Calculated properties

Within PET-MAD-S 1.6+D3(BJ) (machine-learned potential), Bi2Te2O7 [No. 12] (-2% uniaxial strain along [100]) is found to have an energy relative to the unstrained cell of 2.387 meV/atom and a uniaxial stress, positive in tension of -2.304 GPa.

FeLiO6Cl [No. 149] was studied in PBE0, where its lowest optical phonon at the zone centre (negative if imaginary) equals 178.1 cm⁻¹.

Within GGA-PBEsol, Be2Cd2STe3 [No. 156] (remark: without LO-TO splitting) is found to have a top optical phonon of 499 cm⁻¹.

Within vdW-DF2, Mg2Si [Fm-3m] is found to have a volume of 21.8 Å³ per atom. Experimentally, it has a volume of 21.34 Å³/atom (diffraction).

Within PET-OMAD-S (machine-learned potential), WP (tungsten phosphide) [No. 194] (started as NiAs type) is found to have an energy of formation of -0.41 eV per atom.

Tl3KFr2Cl6 [No. 38] was studied in r2SCAN+rVV10, where its energy of formation equals -1.68 eV per atom.

PtHfSSe3 [No. 156] was studied in DFT-LDA, where its calculated band gap equals 0.00 eV.

Within SevenNet-0 (machine-learned potential), NbLi2AsO6 [No. 148] is found to have a volume of 10.0 Å³ per atom.

WHf [No. 11] (on the lattice of TiW) was studied in r²SCAN, where its density of states within about 0.2 eV of the Fermi level equals 0.829 states/eV per atom, its mean Fermi velocity equals 4.685 10⁵ m/s, its Drude plasma energy (mean over directions) equals 6.412 eV and its resistivity times mean free path, ρλ (mean over directions) equals 7.127 10⁻¹⁶ Ω m².

Within r²SCAN, La2CrMoO8 [C2] (+1% uniaxial strain along [001]) (remark: without LO-TO splitting) is found to have a top optical phonon of 890 cm⁻¹.

Hf5TiS6 [P-62m] was studied in HSE, where its density of states within about 0.4 eV of the Fermi level equals 0.088 states/eV per atom, its shear modulus (Hill average) equals 106.0 GPa, its Young's modulus (Hill average) equals 260.6 GPa, its highest zone-centre vibration of the computed cell equals 366.7 cm⁻¹, its energy of mixing from TiS and HfS in the P-6m2 structure equals 8.057 meV/atom and its Poisson's ratio (Hill average) equals 0.229.

Within PET-MAD-S 1.6 (machine-learned potential), AuCu2Al [Pmmm] is found to have a shear modulus (Hill average) of 29.06 GPa, a Young's modulus (Hill average) of 80.94 GPa, a Poisson's ratio (Hill average) of 0.393, a longitudinal speed of sound in a polycrystal of 3.934 km/s, a transverse speed of sound in a polycrystal of 1.655 km/s and an elastic Debye temperature of 232.7 K.

ZrTiS4 [P2/m] was studied in r2SCAN+rVV10, where its calculated band gap equals 0.51 eV.

BaSrRh4Ge2As2 [Amm2] was studied in mBEEF (remark: doubtful: it includes the strain energy of another functional's geometry), where its energy of formation equals -0.91 eV per atom.

Within GGA-PBEsol, PbMg2SiSb4 [No. 82] (+1.6% biaxial strain in the (001) plane, other dimensions held) is found to have a lowest optical phonon at the zone centre (negative if imaginary) of 37.96 cm⁻¹.

Within DFT-LDA, In4PN2Sb [No. 6] is found to have a volume of 21.2 Å³ per atom.